Simulation summary

r²SCAN gives cubic AlMn2Li (Fm-3m) an E(lowest collinear) − E(spin spiral) of 0.0 meV per magnetic atom, a spin-spiral rotation angle per unit length of 0 ° per nm, a departure from collinearity between the closest mutually rotated neighbouring moments in the spiral of 0.00 degrees and a share of the cost of twisting the spins removed by exchange frustration of 95 %.
r2SCAN+rVV10 gives trigonal PdCuTe3 (P-3m1) a V/N of 24.3 A^3/atom.
r²SCAN gives monoclinic Au6Pd3Ni (C2/m) a D_calc of 16.08 g/cc, an E_coh of 3.80 eV atom⁻¹ and a Fermi-level density of states of 0.346 per eV per atom.
PBEsol predicts that orthorhombic RhGa6MnCo4Sr12As6O18 (C222) has a net spin moment of 0.01 Bohr magnetons per atom.
r2SCAN+U+rVV10 gives monoclinic Al2NiCl8 (C2/c) an E_form of -1.54 eV atom⁻¹.
r²SCAN predicts that tetragonal SnTi3Ho (I4/mmm) has an E_form of -0.18 eV atom⁻¹.
r²SCAN gives MnHf2TaN5 (Cmcm) a site magnetic moment (max.) of 3.39 μ_B, a saturation magnetisation μ_0M_s of 0.00 T, an absolute spin polarisation at the Fermi level of 0.00 % and an energy by which FM order is favored over the best competing order of -5 meV per magnetic atom.
r2SCAN+rVV10 gives orthorhombic NbP2Se7 (Pmc21) a D_calc of 4.47 g/cc, an energy relative to competing phases of -6 meV/atom and an E_coh of 3.64 eV atom⁻¹.
r²SCAN predicts that the (11-20) surface of CuOsO3 (R-3c) has a vacuum work function of 5.38 eV.
r2SCAN+U predicts that Cu3FeO3 (Pca21) has a V/N of 13.7 A^3/atom.
the RPA on formation and cohesion (on r2SCAN's orbitals) gives triclinic Sn2Pd2S15 (P1) (remark: from white Sn) a RPA formation energy of -0.22 eV atom⁻¹.
r2SCAN+U gives BaNi2Cl6 (Pnma) a site magnetic moment (max.) of 1.67 μ_B, a saturation magnetisation μ_0M_s of 0.00 T and an energy by which FM order is favored over the best competing order of -46 meV per magnetic atom.
r²SCAN predicts that orthorhombic VMgCuCaSe4 (Pnma) has a D_calc of 4.93 g/cc, an energy relative to competing phases of 129 meV/atom, an E_coh of 4.00 eV atom⁻¹ and a Fermi-level density of states of 0.16 per eV per atom.
HSE06 predicts that tetragonal SnCrSe2 (I4/mmm) has a calculated band gap of 0.00 eV.
PBEsol gives the orthorhombic NbRhSrKO6 (1 1 0) surface (Fddd) a specific surface energy of 0.97 J/m2.
r²SCAN gives orthorhombic GeNbO (Cmcm) an E_form of -1.17 eV atom⁻¹.
HSE06 predicts that tetragonal Cr3CaRb3CsBr6Cl6 (P4mm) has a calculated band gap of 0.00 eV.
r²SCAN gives rhombohedral FeMnO3 (R3) a V/N of 9.9 A^3/atom.
r²SCAN gives Ga2B (C2/m) an E_form of 0.11 eV atom⁻¹.
r²SCAN predicts that the C38-type AlMnGe (1 1 1) surface has a vacuum work function of 4.45 eV.
HSE06 predicts that triclinic Al2Ge2O7 (P-1) has a calculated minimum direct energy gap of 5.35 eV.
r²SCAN gives cubic ZnCu (P213) an E_form of -0.05 eV atom⁻¹. In the lab, ZnCu (β′, Pm-3m) shows a formation enthalpy of -23.45 kJ/mol (298 K).
r²SCAN predicts that orthorhombic MgCu2O3 (Pmmn) has a V/N of 10.0 A^3/atom. Experiment gives it a volume of 9.94 Å³/atom (diffraction).
r2SCAN+U predicts that monoclinic Sc2FeYO6 (Pc) has a D_calc of 4.76 g/cc and an energy relative to competing phases of 35 meV/atom.
r2SCAN+rVV10 predicts that orthorhombic Te2S6 (Fddd) (ISPIN = 1) has a calculated minimum direct energy gap of 1.52 eV.
r2SCAN+rVV10 gives triclinic SiAs2Se7 (P1) a D_calc of 4.25 g/cc, an energy relative to competing phases of 24 meV/atom and an E_coh of 3.18 eV atom⁻¹.
r2SCAN+rVV10 gives Mn2VTe5 (P-6m2) a V/N of 26.2 A^3/atom.
r²SCAN predicts that rock-salt MgSe has a net spin moment of 0.00 Bohr magnetons per atom.
r²SCAN predicts that monoclinic TaTiN3 (C2/m) has a D_calc of 7.33 g/cc, an energy relative to competing phases of 90 meV/atom and an E_coh of 6.79 eV atom⁻¹.
HSE06 predicts that hexagonal ReBaO3 (P63/mmc) has an E_form of -2.14 eV atom⁻¹.
r²SCAN predicts that tetragonal Ba2K2SCl4 (P4/nmm) has an E_form of -2.46 eV atom⁻¹.
r²SCAN gives trigonal HfInAg3O5 (P-31m) a D_calc of 7.73 g/cc, an energy relative to competing phases of 23 meV/atom and an E_coh of 4.82 eV atom⁻¹.